GGA-PBE gives cubic cadmium antimonide (#225) a density of 7.168 g/cm³, a mean distance to the nearest neighbour of 3.005 Å, a lattice constant a of 6.009 Å and a mean distance from the Cd site to its 6 nearest neighbours of 3.005 Å. Experiment gives CdSb (Pbca) a density of 6.92 g/cm³ (300 K).

PET-MAD-S 1.6 (machine-learned potential) gives HfWO5 (Pc) (remark: without LO-TO splitting) a highest zone-center phonon of 978 cm⁻¹.

GGA-PBEsol predicts that orthorhombic Co1 Cs2 O4 Si1 (#36) (spins antiparallel between neighbouring (001) planes) has a largest spin moment on one atom of 2.436 μB and an energy relative to the ferromagnetic start of -5.16 meV per Co atom.

GGA-PBE predicts that tetragonal Hf1 O8 Zr3 (#115) has a formation energy of -3.45 eV per atom.

MACE-MPA-0 (machine-learned potential) predicts that monoclinic Ga3 In4 N8 Sc1 (#6) has a volume of 14.2 Å³ per atom.

GGA-PBE predicts that anti-rutile dititanium nitride has a lattice constant a of 4.954 Å, a lattice constant c of 3.035 Å, a density of 4.892 g/cm³ and a mean distance to the nearest neighbour of 2.080 Å. As measured, it has a = 4.945, c = 3.034 Å (database) and a density of 4.913 g/cm³ (X-ray density).

SevenNet-0 (machine-learned potential) gives orthorhombic Cr1 Mo1 N3 Nb1 (#44) a bulk modulus of 258 GPa.

BLYP predicts that Hf3CN2 (P21/m) (-2% biaxial strain in the (001) plane) has a density of states within about 0.4 eV of the Fermi level of 0.254 states/eV per atom.

PET-OMat-S (machine-learned potential) predicts that hexagonal H2 La1 Ni1 Sn1 (#194) (under uniaxial strain of +3% in the [0001] direction) has an energy relative to the unstrained cell of 2.356 meV/atom and a uniaxial stress, positive in tension of 1.359 GPa.

DFT-LDA predicts that η-Cu<sub>2</sub>In (#194) (lattice parameters set to Ni<sub>2</sub>In values) has a density of states within about 0.2 eV of the Fermi level of 0.182 states/eV per atom.

PBE+D3(BJ) gives orthorhombic Mo3 S8 W1 (#25) a hole mass (harmonic mean over directions) of 0.701 m_e.

MACE-MPA-0 (machine-learned potential) gives rhombohedral Bi3 Sn5 (#160) a volume of 31.1 Å³ per atom.

LAK gives rhombohedral Al1 O3 V1 (#155) (remark: doubtful: it includes the strain energy of another functional's geometry) a formation energy of -2.99 eV per atom.

HSE06@PBE gives wurtzite aluminum nitride (under uniaxial strain of -0.8% in the [11-20] direction) a calculated smallest direct gap of 5.600 eV. In experiments on unstrained AlN (wurtzite, P63mc), the band gap is 6.1 eV (0 K).

GGA-PBE predicts that monoclinic I1 Mn2 P1 (#8) has a formation energy of -0.20 eV per atom.

GGA-PBEsol gives trigonal C6 Pb1 Si5 (#156) a volume of 11.5 Å³ per atom.

PET-MAD-S 1.6 (machine-learned potential) predicts that monoclinic Ge4 Se1 Sn3 Te6 (#8) has a shear modulus (Hill average) of 18.96 GPa, a Young's modulus (Hill average) of 46.32 GPa, a Poisson's ratio (Hill average) of 0.222, a longitudinal speed of sound in a polycrystal of 2.976 km/s, a transverse speed of sound in a polycrystal of 1.780 km/s and an elastic Debye temperature of 189.6 K.

GGA-PBEsol gives monoclinic cesium tetrabromomercurate (#4) a hole mass (harmonic mean over directions) of 0.868 m_e.

SevenNet-l3i5 (machine-learned potential) gives orthorhombic Ag1 Ir1 (#65) a volume of 16.3 Å³ per atom.

DFT-LDA predicts that GeSi7 (P-4m2) has a hole mass (harmonic mean over directions) of 0.197 m_e.

PBEsol+U predicts that cubic Ba2 O6 Pb1 Ti1 (#225) has a volume of 14.3 Å³ per atom.

r2SCAN+SOC gives hexagonal P1 Se2 Te2 Y1 (#187) a density of states within about 0.2 eV of the Fermi level of 0.385 states/eV per atom.

GGA-PBE gives cubic Ca1 Fe1 O6 Pb1 Ta1 (#216) (P = 12 GPa) (remark: doubtful) a magnetic moment of 0.10 μB per atom.

GGA-PBE predicts that tetragonal Ba3 Ge16 Mn4 (#139) has a lattice constant a of 6.699 Å and a lattice constant c of 21.63 Å.